{"compound": "Tl₂CSe₂S", "space_group": "Cc, monoclinic", "method": "DFT-PBEsol", "remark": "doubtful", "electron effective mass [m_e]": 0.62}
{"compound": "thallium silver aluminum fluoride (TlAgAlF₅)", "space_group": "Imm2, orthorhombic", "method": "vdW-DF3-opt1", "mean atomic volume [Å3/atom]": 17.0}
{"compound": "Ti₂WAl intermetallic", "space_group": "P4/mmm, tetragonal", "system": "(110) surface plane, 6.8 Å slab", "method": "DFT (LDA)", "calculated bandgap [eV]": 0.00}
{"compound": "tungsten molybdenum vanadium selenide (WMoVSe₆)", "space_group": "Cm, monoclinic", "method": "r2SCAN+D3(BJ)", "cell length a [Å]": 13.01, "lattice constant b [Å]": 3.303, "lattice parameter c [Å]": 9.988, "density ρ [g/cm³]": 7.293, "mean distance to the closest neighbouring atom [Å]": 2.499, "β angle of the conventional unit cell [°]": 121.4}
{"compound": "magnesium cadmium telluride (MgCdTe₂)", "space_group": "R3m, rhombohedral", "system": "(112̄0) surface plane, 11.4 Å slab", "method": "DFT-HSE06", "mean distance to the closest neighbouring atom [Å]": 2.772, "film thickness measured between the outermost atomic centers [Å]": 9.689, "smallest interatomic separation [Å]": 2.721}
{"compound": "NaCl-type SnSe", "system": "substitutional Mn on the Sn site, substituted fraction x = 1/16", "method": "B3PW91", "total magnetization of the cell [μB]": 5, "largest on-site spin moment [μB]": 4.485}
{"compound": "zirconium molybdenum aluminum nitride (Zr₃MoAl₂N₂)", "space_group": "P3m1, trigonal", "system": "(112̄0) surface plane, 6.4 Å slab", "method": "DFT-r2SCAN", "γ_surf [J/m2]": 1.81}
{"compound": "CaSnO3", "space_group": "Cmcm", "system": "(110) surface, 9.0 Å film", "method": "mBEEF", "valence band maximum below the vacuum level [eV]": 6.10, "measured": "CaSnO3 (Pnma): ionisation energy 8.305 eV (film, 12 nm, in situ UPS)"}
{"compound": "CaMg₂Y₃ intermetallic", "space_group": "P4/mmm, tetragonal", "system": "(110) surface plane, 5.3 Å slab", "method": "DFT-PBEsol", "work function φ [eV]": 3.24}
{"compound": "ZnAlAsS", "space_group": "R3m", "method": "DFT-r2SCAN", "cell length a [Å]": 3.932, "lattice parameter c [Å]": 19.07}
{"compound": "WRu₅Al₄ intermetallic", "space_group": "P4/mmm, tetragonal", "system": "(110) surface plane, 8.4 Å slab", "method": "DFT-HSE06", "DOS near E_F (about ±0.2 eV) [states/eV per atom]": 0.508}
{"compound": "In₂Ga₂N₃As", "space_group": "P3m1, trigonal", "method": "DFT-PBEsol", "DOS near E_F (about ±0.2 eV) [states/eV per atom]": 0.068, "shear modulus (VRH average) [GPa]": 42.57, "aggregate Young's modulus Y (VRH) [GPa]": 113.8, "C11 [GPa]": 172.3, "C12 [GPa]": 90.87, "C13 [GPa]": 75.43}
{"compound": "Ti₃Ni₄ intermetallic", "space_group": "R3̄, rhombohedral", "system": "substitutional Zr on the Ti site, substituted fraction x = 1/12", "method": "DFT-PBEsol", "substitutional energy [eV]": 0.05}
{"compound": "Fe₂CoSn₃ intermetallic", "space_group": "Cmmm, orthorhombic", "system": "substitutional Pt on the Co site, substituted fraction x = 1/6", "method": "DFT-PBEsol", "substitutional energy [eV]": -0.36}
{"compound": "ScNiGa₂ intermetallic", "space_group": "Cmcm, orthorhombic", "method": "DFT-PBEsol", "DOS near E_F (about ±0.4 eV) [states/eV per atom]": 0.419, "shear modulus (VRH average) [GPa]": 67.83, "aggregate Young's modulus Y (VRH) [GPa]": 171.3, "ν (Hill average)": 0.263, "polycrystalline longitudinal elastic wave velocity v_l [km s⁻¹]": 5.606, "aggregate shear-wave velocity V_S [km s⁻¹]": 3.180}
{"compound": "V2HfTa2C5", "space_group": "R3m", "system": "neutral C vacancy (next to 6 Ta), 40-atom cell", "method": "DFT-HSE06", "DOS near E_F (about ±0.4 eV) [states/eV per atom]": 0.267}
{"compound": "TeSeF", "space_group": "P1̄, triclinic", "method": "HSE06+D3(BJ)", "ΔE_f [eV/atom]": -0.73}
{"compound": "BaMg₂PtAu intermetallic", "space_group": "I4mm, tetragonal", "method": "DFT-PBEsol", "DOS near E_F (about ±0.4 eV) [states/eV per atom]": 0.410}
{"compound": "calcium vanadium oxide (CaV₂O₆)", "space_group": "C2/c, monoclinic", "system": "(010) surface plane, 9.8 Å slab", "method": "PET-OMAD-S+D3(BJ) (machine-learned potential)", "γ_surf [J/m2]": 0.66}
{"compound": "Lu₄S₃O₄", "space_group": "Amm2, orthorhombic", "method": "SCAN", "remark": "doubtful: it includes the strain energy of another functional's geometry", "ΔE_f [eV/atom]": -3.12}
{"compound": "Ag₂Zn₃Al₂ intermetallic", "space_group": "C2/m, monoclinic", "system": "substitutional Cd on the Al site, substituted fraction x = 1/8", "method": "DFT-r2SCAN", "DOS near E_F (about ±0.4 eV) [states/eV per atom]": 0.300}
{"compound": "Ti₃IrCo₂ intermetallic", "space_group": "P3̄m1, trigonal", "system": "(101̄0) surface plane, 7.3 Å slab", "method": "vdW-DF-cx", "calculated bandgap [eV]": 0.00}
{"compound": "zirconium gold germanide (ZrAuGe₂)", "space_group": "P4/nmm, tetragonal", "method": "DFT-HSE06", "DOS near E_F (about ±0.2 eV) [states/eV per atom]": 0.334}
{"compound": "Re2SSe3", "space_group": "P-1", "system": "sheet, 1 layer", "method": "DFT (LDA)", "remark": "doubtful: it includes the strain energy of another functional's geometry", "ΔE_f [eV/atom]": -0.47}